DFT results

compound & space group & experiment & functional & remark & volume [Å³/atom] \\
\hline
monoclinic InSiS$_3$ & C2/m, No. 12 & - & HSE06+D3 & doubtful: it relaxed to a cell whose proportions differ from the given one's by over 8% & 22.9 \\
Cs2PbBr4 & C2/m & - & PBEsol & - & 38.6 \\
monoclinic Sc$_2$BiSbSe$_6$ & Cm, No. 8 & - & rVV10 & - & 26.8 \\
tetragonal Co$_2$PdAl$_3$ & P4/mmm, No. 123 & - & PBEsol & - & 12.2 \\
tetragonal FeNiZn$_2$ & P4/mmm, No. 123 & - & r²SCAN & - & 12.1 \\
FeCo3Ni4 & R3m & - & MEAM (force field) & - & 11.1 \\
monoclinic RbCuTe$_3$ & C2/c, No. 15 & - & r²SCAN & - & 33.0 \\
cubic MnAgCuAl & F$\bar{4}$3m, No. 216 & - & PBEsol & - & 14.1 \\
hexagonal Zr$_6$SiSb$_2$ & P$\bar{6}$2m, No. 189 & - & r²SCAN & - & 21.7 \\
tetragonal BaTiO$_3$ & P4mm, No. 99 & volume = 12.86 Å³/atom (diffraction) & vdW-DF3-opt1 & - & 12.8 \\
monoclinic Ga$_2$Te$_3$Se$_2$ & C2/m, No. 12 & - & HSE06+D3(BJ) & - & 26.8 \\
tetragonal HfTaGe & P4/nmm, No. 129 & - & PET-OMat-S (machine-learned potential) & - & 18.5 \\
rhombohedral ZrTiAs$_2$ & R3m, No. 160 & - & r²SCAN & - & 19.0 \\
orthorhombic YPtAg & Cmcm, No. 63 & - & PBEsol & - & 19.8 \\
monoclinic Sn$_3$Cd$_2$S$_5$ & C2/m, No. 12 & - & HSE06 & - & 23.0 \\
Mg2ZnS2Se & Cmc21 & - & r²SCAN & - & 22.7 \\